Simulation summary

Crystal; Symmetry; System; lab value; Method; Remark; Result
MoSeS; No. 164; neutral hydrogen interstitial defect (H_i), biaxially strained by +3.6% in the (0001) plane (ordered-cell indices), supercell of 24 atoms; MoSeS (Janus 1H monolayer, P3m1): optical gap 1.75 eV (monolayer, 77 K, photoluminescence); rev-vdW-DF2; -; "computed width of the largest electronic gap close to EF 0.270 eV; computed occupied-unoccupied gap 0.000 eV"
ordered Al0.5Ga0.5B2N3; No. 6; neutral boron vacancy (V_B) (site 3 of 4), 24-atom host supercell; -; r²SCAN; -; "computed width of the largest electronic gap close to EF 1.617 eV; computed occupied-unoccupied gap 0.000 eV"
ordered Cs0.25K0.75Cl; No. 221; -; -; HSE06; -; "computed width of the largest electronic gap close to EF 5.822 eV; computed occupied-unoccupied gap 5.822 eV"
GaInS3; No. 161; -; GaInS3 (P61): band gap 2.73 eV (imaging spectroscopic ellipsometry); PBEsol; -; "computed width of the largest electronic gap close to EF 0.357 eV; computed occupied-unoccupied gap 0.357 eV"
AuPS4; I-4; Hg substituting for Au, 1 in 4; -; r²SCAN+SOC; -; "computed width of the largest electronic gap close to EF 1.105 eV; computed occupied-unoccupied gap 0.000 eV"
Al2NP; R3m; -; -; mBJ; -; "computed width of the largest electronic gap close to EF 0.359 eV; computed occupied-unoccupied gap 0.359 eV"
W4Se7Te; Pm; neutral Te-on-Se antisite (site 7 of 7), 24-atom cell; -; HSE06@PBE; -; "computed width of the largest electronic gap close to EF 1.122 eV; computed occupied-unoccupied gap 1.122 eV"
ZrTiO4; I-4m2; neutral O vacancy (next to 2 Ti and 1 Zr), under +1.6% of biaxial strain in the (001) plane, 30-atom cell; undoped ZrTiO4 (alloy, Pbcn): band gap 3.65 eV (diffuse reflectance at room temperature); RPBE; -; "computed width of the largest electronic gap close to EF 2.570 eV; computed occupied-unoccupied gap 0.000 eV"
HfZrS3Se; P3m1; -; -; HSE06; -; "computed width of the largest electronic gap close to EF 1.105 eV; computed occupied-unoccupied gap 1.105 eV"
ordered Hf0.5Ti0.5O2; No. 11; phosphorus at the oxygen position (P_O) (next to 1 Ti), 1 of 32 replaced; Hf0.5Ti0.5O2 (orthorhombic, Pbcn): optical gap 3.42 eV (nanostructure, nanocrystalline sputtered film, allowed indirect transition, optical transmission); HSE06; -; "computed width of the largest electronic gap close to EF 1.864 eV; computed occupied-unoccupied gap 0.356 eV; M_tot per cell 1 μB; largest single-site spin moment (m_max) 0.407 μB"
NbLuO4; No. 13; -; -; PBEsol; -; "computed width of the largest electronic gap close to EF 3.338 eV; computed occupied-unoccupied gap 3.338 eV"
ordered Sn0.5Si0.5O2; No. 20; -; -; HSE06; -; "computed width of the largest electronic gap close to EF 4.923 eV; computed occupied-unoccupied gap 4.923 eV"
NiSb2O4; No. 135; neutral nickel vacancy (V_Ni), 28-atom host supercell; -; PBEsol0; not the ground state; "computed width of the largest electronic gap close to EF 2.292 eV; computed occupied-unoccupied gap 2.292 eV; M_tot per cell 4 μB; largest single-site spin moment (m_max) 1.693 μB"
LiCdPO4; C2; under +1.6% of biaxial strain in the (110) plane; -; HSE06@PBE; -; "computed width of the largest electronic gap close to EF 4.757 eV; computed occupied-unoccupied gap 4.757 eV"
ordered In0.25Ga0.25Al0.5P; No. 156; neutral lithium interstitial defect (Li_i), 32-atom host supercell; -; PBEsol; -; "computed width of the largest electronic gap close to EF 1.303 eV; computed occupied-unoccupied gap 0.000 eV"
ordered PbSe0.5Te0.5; No. 99; -; PbSe0.5Te0.5 (alloy, Fm-3m): band gap 0.3 eV (300 K, optical gap); HSE03; -; "computed width of the largest electronic gap close to EF 0.689 eV; computed occupied-unoccupied gap 0.689 eV"